DFT (PBEsol) run on AgCd₄Cu₃Hf₄Mg₄ (P-43m) finished: volume per atom = 18.1 Å³ per atom
DFT (r2SCAN) run on SnSSe (I212121) finished: orientationally averaged effective hole mass (harmonic average) = 0.599 mₑ
SevenNet-l3i5 (machine-learned potential) run on L12 Ni3Sn (Pm-3m) finished: volume per atom = 12.9 Å³ per atom; vs expt.: volume = 13.03 Å³/atom (diffraction)
DFT-LDA run on Mg₄SSe₂Te (Ama2) finished: volume per atom = 26.6 Å³ per atom
DFT (r2SCAN) run on Al₅As₂GaP₄ (Cm), +2% biaxial strain in (001), no Poisson relaxation finished: orientationally averaged effective hole mass (harmonic average) = 0.358 mₑ, E_strain = 10.16 meV per atom, average in-plane stress (tensile positive) = 3.713 GPa
DFT (PBEsol) run on CoH₆Rb₃ (Fm-3m) finished: volume per atom = 14.9 Å³ per atom
r²SCAN+D3(BJ) run on ordered TaSe₀.₇₅S₁.₂₅ (Cm), ordered Cm structure with 50% unlike-atom pairs finished: crystal density = 7.429 g cm⁻³, average nearest-neighbour interatomic distance = 2.489 Å, a = 11.79 Å, lattice parameter b = 6.813 Å, c-axis lattice parameter = 7.342 Å, lattice parameter β (conventional cell) = 121.8 deg
DFT (PBEsol) run on GaMg₃N₃ (P6₃/mmc) (remark: without LO-TO splitting) finished: highest Γ-point phonon frequency = 851 cm-1
DFT-LDA run on CoIr (Pm-3m) (remark: not the ground state) finished: theoretical band gap = 0.00 eV
DFT (PBEsol) run on AgB₂LiS₄ (I-4), shear strain of +1.12% between the [110] and [001] directions finished: E_strain = 0.268 meV per atom, tangential stress = 0.532 GPa
r²SCAN+SOC run on GaPd₂Sc₃Sn₃ (P-6) finished: formation energy per atom = -0.74 eV/atom
HSE12s run on GaMnRu₂ (R-3m), (10-10) biaxial strain, ε = +1.5% finished: N(E) within ~0.4 eV of EF = 0.452 states/eV per atom, largest local magnetic moment (spin contribution) = 4.118 μ_B
vdW-DF2 run on CdHgSeTe (Pmm2) finished: volume per atom = 36.4 Å³ per atom
PBEsol+SOC run on NiPd₃ (Cmmm) finished: theoretical band gap = 0.00 eV
DD-r²SCANH run on C₄H₁₂F₄O₂Te₂Sn₂ (P-1) finished: theoretical minimum direct band gap = 5.984 eV
PET-OMAD-S (machine-learned potential) run on Ag₉Al₅Cd (R3) (remark: without LO-TO splitting) finished: highest Γ-point phonon frequency = 292 cm-1
DFT (r2SCAN) run on C₂GeMn₆Si (I-42m) finished: net spin moment = 1.47 μB per atom
DFT-LDA run on rock-salt SrO (Fm-3m) finished: bulk modulus B0 = 104 GPa; vs expt.: bulk modulus = 91 GPa
DFT (PBEsol) run on CoGe₂RuTi₂ (Pmc2₁) finished: theoretical band gap = 0.00 eV
optB88-vdW run on GeNbZn₂ (P4/mmm) finished: N(E) within ~0.2 eV of EF = 0.594 states/eV per atom, Fermi velocity averaged over the Fermi surface = 5.217 10⁵ m/s
B3LYP run on Ge₃S₈Sr₂ (C2/m) finished: theoretical band gap = 1.82 eV
MACE-MPA-0 (machine-learned potential) run on Ag₂Cl₆NaSc (R3) finished: elastic stiffness coefficient c44 = 6.88 GPa, Poisson's ratio (Voigt–Reuss–Hill average) = 0.358, polycrystalline longitudinal sound velocity = 3.176 km/s, polycrystalline transverse sound velocity = 1.493 km/s, elastic-constant Debye temperature TD = 171.0 K
MACE-MPA-0 (machine-learned potential) run on CdCoSc₃ (P6₃/mmc) finished: lowest zone-center optical phonon frequency (negative if imaginary) = -52.77 cm-1
PBEsol+D3(BJ) run on C₁₆H₂₄B₂P₂ (P-1), at a pressure of 2 GPa finished: theoretical minimum direct band gap = 3.904 eV
MACE-MPA-0 (machine-learned potential) run on Cd₂O₈Ru₃ (C2/m) finished: formation energy per atom = -1.09 eV/atom
PBEsol+DMFT run on Mn2AlZn (P4/mmm) finished: maximum PM-phase persistent d-shell moment = 2.443 μ_B, largest equal-time local magnetic moment of any d shell = 2.873 μ_B
hybrid DFT (HSE06) run on CaO₁₀Si₄Sr (P1) finished: formation energy per atom = -2.98 eV/atom
PET-MAD-S 1.6 (machine-learned potential) run on BIn₂Pd₆ (Fm-3m) finished: formation energy per atom = -0.56 eV/atom
hybrid DFT (HSE06) run on B₅GaP₆ (P3m1), (10-10) biaxial strain, ε = -3% finished: N(E) within ~0.4 eV of EF = 0.047 states/eV per atom
MGGAC run on LaOScSe₂ (P4/nmm), in the LaInOSe₂ lattice finished: theoretical minimum direct band gap = 0.647 eV
hybrid DFT (HSE06) run on ordered AlAs₀.₇₅Sb₀.₂₅ (R3m), +2% [0001] uniaxial strain, lateral dimensions fixed finished: effective mass of electrons = 0.32 mₑ
hybrid DFT (HSE06) run on ClCr₂IS₂ (Pmm2) finished: largest local magnetic moment (spin contribution) = 3.069 μ_B